orthorhombic silicon(IV) sulfide (#72) by PBE0 -> lattice constant a 6.277 Å, lattice constant b 10.973 Å, lattice constant c 5.558 Å [expt.: a = 5.564 Å (structure determination, on the paper's own axes)]
tetragonal gadolinium dicarbide by revPBE -> volume 14.9 Å³ per atom
infinite-layer LaNiO<sub>2</sub> by BEEF-vdW -> elastic constant C33 235 GPa, elastic constant C44 35.2 GPa, elastic constant C66 76.4 GPa
cubic Laves phase Cr<sub>2</sub>Nb by r2SCAN+rVV10 -> volume 13.7 Å³ per atom [expt.: volume = 14.13 Å³/atom (diffraction)]
cubic mercury(II) telluride (HgTe) (#216) by vdW-DF2 -> isotropic shear modulus 8.91 GPa, isotropic Young's modulus 24.0 GPa, isotropic Poisson's ratio 0.345, elastic constant C11 32.1 GPa, elastic constant C12 22.6 GPa, elastic constant C13 22.6 GPa [expt.: shear modulus = 14.7 GPa, Young's modulus = 39.4 GPa (290 K, Hill average from single-crystal stiffnesses), Poisson's ratio = 0.35 (290 K, Hill average from single-crystal stiffnesses), C11 = 54.8 GPa (zincblende, 290 K), C12 = 36.76 GPa (single crystal, 290 K, ultrasonic)]
matlockite-type strontium chloride fluoride by revPBE -> computed band gap 5.94 eV
monoclinic Mo<sub>4</sub>O<sub>15</sub>Y<sub>2</sub> (#14) by vdW-DF-cx -> lattice constant a 6.774 Å, lattice constant b 9.622 Å, lattice constant c 10.552 Å, cell angle β 105.29 degrees [expt.: a = 6.811, b = 9.583, c = 10.512 Å (monoclinic, single crystal, 293 K, single-crystal X-ray diffraction, on the paper's own axes)]
monoclinic strontium yttrium tantalate (Sr<sub>2</sub>YTaO<sub>6</sub>) (#14) by PBE0 -> computed least direct gap 6.32 eV [expt.: band gap = 4.7 eV (powder, diffuse reflectance)]
B2 ScIr (Pm-3m) by RPBE -> lattice constant a 3.252 Å [expt.: a = 3.205 Å (CsCl type)]
trigonal Bi<sub>2</sub>O<sub>6</sub>Sr (#162) by BLYP -> lattice constant a 5.718 Å, lattice constant c 5.486 Å [expt.: a = 5.541, c = 5.34 Å (diffraction)]
hexagonal Mn<sub>2</sub>Ta (#194) by r2SCAN+D4 -> formation energy -0.10 eV per atom [expt.: formation enthalpy = -43.51 kJ/mol (C14 Laves, MgZn2-type, high-temperature direct synthesis calorimetry)]
hcp holmium by rVV10 (remark: 4f moments left out) -> spin moment of Ho 0.00 μB [expt.: ordered moment = 9.5 μB (hexagonal, for Ho, neutron diffraction)]